When PbSnO3 (Fd-3m) is measured, the volume is 15.39 Å³/atom (diffraction). With LAK, we obtain for cubic perovskite PbSnO₃ a mean atomic volume of 13.8 A^3/atom. With PET-MAD-S 1.6 (machine-learned potential), we obtain for Sc₂GeHfO₇ in Cm a mean atomic volume of 13.5 A^3/atom. In experiments on CuNiSb2 (P-3m1), the volume is 18.26 Å³/atom (diffraction). With PET-OMat-S (machine-learned potential), we obtain for CuNiSb₂ in P3̄m1 a mean atomic volume of 18.7 A^3/atom. Experimentally, PdSe2 (Pbca) has a volume of 21.20 Å³/atom (diffraction). Calculations on cubic PdSe₂ with r²SCAN+rVV10 yield a mean atomic volume of 19.9 A^3/atom. Calculations on Ni₂PCl in P3m1 with PBEsol yield a mean atomic volume of 14.7 A^3/atom. Calculations on AsSbSeTe₂ in P2₁/m with PET-OMAD-S+D3(BJ) (machine-learned potential) yield a mean atomic volume of 26.0 A^3/atom. With PBEsol, we obtain for Li₂PbWO₆ in P4/m a mean atomic volume of 12.0 A^3/atom. Calculations on Ba2TiSnO6 in P4/mmm (at 12 GPa) with rigid-ion Morse (force field) yield a mean atomic volume of 12.6 A^3/atom. Experiment gives unstrained CdTe (F-43m) a volume of 34.01 Å³/atom (diffraction). With bond-order (force field), we obtain for hexagonal CdTe (-2% (112̄0) biaxial strain) a mean atomic volume of 33.3 A^3/atom. With r²SCAN+rVV10, we obtain for BiGe₂SbTe₅ in P3m1 a mean atomic volume of 30.6 A^3/atom. With r2SCAN, we obtain for W₂MoS₉ in Cmmm (at p = 2 GPa) a mean atomic volume of 26.9 A^3/atom. Calculations on Al4Ga3BN8 in Pm with PET-OMat-S (machine-learned potential) yield a mean atomic volume of 10.5 A^3/atom. With MACE-MPA-0+D3(BJ) (machine-learned potential), we obtain for epsilon-InSe a mean atomic volume of 30.2 A^3/atom. Calculations on LaAgO2 in P63/mmc (at 10 GPa) with BLYP yield a mean atomic volume of 18.6 A^3/atom. As measured, ZnSe (P63mc) has a volume of 22.39 Å³/atom (diffraction). Calculations on wurtzite ZnSe in P6₃mc with PET-OMAD-S (machine-learned potential) yield a mean atomic volume of 22.4 A^3/atom. Calculations on CsRbNaScF6 in P4/nmm with PET-MAD-S 1.6 (machine-learned potential) yield a mean atomic volume of 16.4 A^3/atom.